Task: estimate the r²SCAN+rVV10 result for a CrTe₁₆Se₇O₅₆(201̄) slab (#8) (NM calculation).
Answer: surface formation energy 0.35 J m-2

Q: What does HISS give for Cu₂HgSiSeS₃ (#8)?
A: The HISS-predicted energy gap is 1.85 eV and the calculated excess of the smallest direct bandgap over the fundamental bandgap at the HISS level is 0.00 eV.

Task: estimate the r²SCANh result for TiBe₈Sn₇As₁₆ (#82).
Answer: heat of formation -0.27 eV atom⁻¹

Task: estimate the DFT-r2SCAN result for Ba₄PdIn₃ (#25).
Answer: volume 39.2 Å³/atom

Task: estimate the DFT-r2SCAN result for VAl₁₀ (#227).
Answer: K_0 96 GPa

Task: estimate the DFT-r2SCAN result for SrCu₂Sb₂ (#129).
Answer: mass per unit volume 6.79 g/cm^3, signed distance to the hull of all other phases (positive above) -2 meV atom⁻¹, cohesive energy E_c 3.44 eV atom⁻¹ and density of states at the Fermi energy 0.29 per eV per atom

Q: What does DFT-HSE06 give for Zn3BeO4 (I-42m)?
A: The calculated smallest direct gap is 3.37 eV, the mass per unit volume is 5.38 g/cm^3 and the signed distance to the hull of all other phases (positive above) is 50 meV atom⁻¹.

Task: estimate the HSE06+D3 result for Mg₂ZnSeS₂ (#36).
Answer: magnetization M 0.00 μB per atom

Q: What does r²SCAN+rVV10 give for trigonal BaSi₂ (#164)?
A: The volume is 25.2 Å³/atom.
In experiments on it, the volume is 25.20 Å³/atom (diffraction).

Q: What does the study of a defect (r²SCAN+rVV10, against HSE06's band edges) give for an Ag dopant on a Hg site (Ag_Hg) in ordered Mg₀.₅Hg₀.₅Te (#160)?
A: The ΔE_f of the defect at midgap under optimal growth conditions for its formation is 0.45 eV and the formation energy of the defect on its preferred site (Fermi level at midgap, most favourable chemical potentials) is 0.45 eV.

Q: What does RPBE give for Nb6Sn5 (Immm) (remark: −0.87 eV on another face)?
A: The energy of hydrogen adsorption with the revised Perdew–Burke–Ernzerhof (RPBE) functional is -1.20 eV.

Q: What does DFT-r2SCAN give for a Fe₃Ir₄(107) slab (#139)?
A: The workfunction is 5.11 eV.

Task: estimate the r²SCAN+rVV10 result for KSmGeSe₄ (#4) (remark: 4f moments left out).
Answer: magnetization M 0.00 μB per atom

Task: estimate the DFT-r2SCAN result for the (010) surface of BaSiN2 (Cmce).
Answer: valence band maximum below the vacuum level 1.66 eV

Q: What does DFT-r2SCAN give for a Ce₃O₂Se₃(112) slab (#139)?
A: The workfunction is 3.80 eV.

Task: estimate the DFT-r2SCAN result for a V₂Ga₅(401) slab (#127).
Answer: surface formation energy 1.59 J m-2

Task: estimate the evGW0 result for ordered K₀.₅Na₁.₅Al₂S₃ (#12).
Answer: calculated energy gap 3.98 eV

Q: What does DFT-r2SCAN give for MgIr₄B₄ (#86)?
A: The magnetization M is 0.00 μB per atom.

Task: estimate the DFT-r2SCAN result for a BaSn₃O₄(213̄0) slab (#190).
Answer: surface formation energy 0.44 J m-2

Q: What does DFT-HSE06 give for AgAlTe2 (I-42d)?
A: The valence-band N_v*K* at the HSE06 level is 0.9, the m_h* in the lightest direction (HSE06) is 0.39 m0, the maximum effective mass of holes over all directions with the HSE06 hybrid functional is 0.66 m0, the minimum same-k energy spacing between the topmost valence band and the next near the valence band maximum in HSE06 is 0.09 eV, the assured hole Fermi surface complexity factor (HSE06) is 0.9 and the assured valence-band density of states effective mass at the HSE06 level is 0.51 m0.

Q: What does DFT-PBEsol give for Pd₃Pt₂ (#139)?
A: The magnetization M is 0.00 μB per atom.

Task: estimate the DFT-PBEsol result for Sc2TiCo5B2 (P4/mbm).
Answer: K_0 205 GPa

Q: What does DFT-r2SCAN give for Co₈Al (#139)?
A: The largest local moment is 1.84 μB, the magnetization is 1.61 T, the magnitude of the spin polarization at the Fermi level is 50 % and the FM stabilisation energy against the most favourable competing order is 187 meV per magnetic atom.

Task: estimate the DD-r²SCANH with spin-orbit coupling result for Sr₃Cu₂Sc₂O₅S₂ (#139).
Answer: calculated energy gap 3.75 eV
When it is measured, the band gap is 3.11 eV (powder, diffuse reflectance).